Task: estimate the PET-OMat-S (machine-learned potential) result for In4BPAs4 (space group Imm2, No. 44).
Answer: atomic volume 25.3 Å3/atom

Task: estimate the PBEsol+DMFT result for Y2PdPtAu2Ag2 (space group C222).
Answer: largest persistent d-electron local moment in the paramagnet 0.000 Bohr magnetons, largest instantaneous d-electron local moment 0.682 Bohr magnetons and effective mass enhancement 1.002

Task: estimate the TASK result for Cs2Y2S3Te (space group P3m1, No. 156).
Answer: electron effective mass m* 0.57 m_0

Task: estimate the MACE-MPA-0 (machine-learned potential) result for AgCNS (space group Pnnm, No. 58) ((001) plane strained biaxially by -1.5%) (remark: without LO-TO splitting).
Answer: highest Γ-point phonon frequency 2144 1/cm
Measurements on unstrained AgCNS (C2/c) find a highest zone-centre phonon of 2150 cm⁻¹ (powder, Raman).

Task: estimate the SG4 result for Mo3Al2GaSb3 (space group Fmm2).
Answer: DOS within ~0.4 eV of E_F 0.200 states/eV per atom and E_mix (ref. MoAlSb and MoGaSb, both I4mm) 1.517 meV/atom

Q: What does GGA-PBEsol give for Sc2TaNbO8 (space group P2, No. 3)?
A: The ΔH_f is -3.21 eV per atom.

Task: estimate the HSE06 result for InAl3Sb2P2 (space group P3m1, No. 156).
Answer: C13 32.02 GPa, C33 139.4 GPa, C44 28.62 GPa, Hill-averaged Poisson ratio 0.269, hardness (Vickers, empirical estimate) 5.361 GPa and longitudinal acoustic velocity (polycrystalline average) 5.299 km/s

Q: What does r²SCAN give for TaVN2 (space group P31m, No. 157) (remark: doubtful)?
A: The DOS within ~0.4 eV of E_F is 0.211 states/eV per atom.

Task: estimate the PBEsol+DMFT result for SrMn2P2 (space group P-3m1, No. 164).
Answer: calculated band gap 0.00 eV

Q: What does r²SCAN give for VS2 (space group Pa-3, No. 205) (using the MnS2 cell parameters)?
A: The avg. NN distance r_NN is 2.161 angstrom and the mean bond length between the V site and its 6 nearest neighbours is 2.324 angstrom.

Q: What does HSE12 give for TiF2Cl2 (space group P2/c, No. 13) (at 4.5 GPa)?
A: The calculated band gap is 4.21 eV.

Task: estimate the HSE06 result for SrCaCdAsSb (space group Cmc21) (-1% uniaxial strain along [100]).
Answer: maximum first-shell Sb–neighbour separation r_max 3.391 angstrom and average lateral strain 0.327 %

Q: What does LDA give for Nb4C2SnS (space group P-6m2, No. 187)?
A: The DOS within ~0.2 eV of E_F is 0.443 states/eV per atom.

Task: estimate the r²SCAN result for Ta2CoAl3 (space group R-3m, No. 166).
Answer: ΔH_f -0.42 eV per atom

Task: estimate the r²SCAN result for FeSnF6 (space group R-3, No. 148) (remark: doubtful: the run may have ended in a false, metastable or unconverged electronic or spin state).
Answer: DOS within ~0.2 eV of E_F 0.634 states/eV per atom and spin polarization near the Fermi level -98.17 %

Q: What does GGA-PBEsol give for Sr2CaSbCl3 (space group P4/mmm, No. 123)?
A: The C33 is 89.73 GPa, the C44 is 13.59 GPa, the largest normal-mode wavenumber at the simulation cell's Brillouin-zone center is 239.7 1/cm, the Hill-averaged Poisson ratio is 0.239, the longitudinal acoustic velocity (polycrystalline average) is 4.239 km/s and the transverse wave speed c_T in a polycrystalline solid is 2.481 km/s.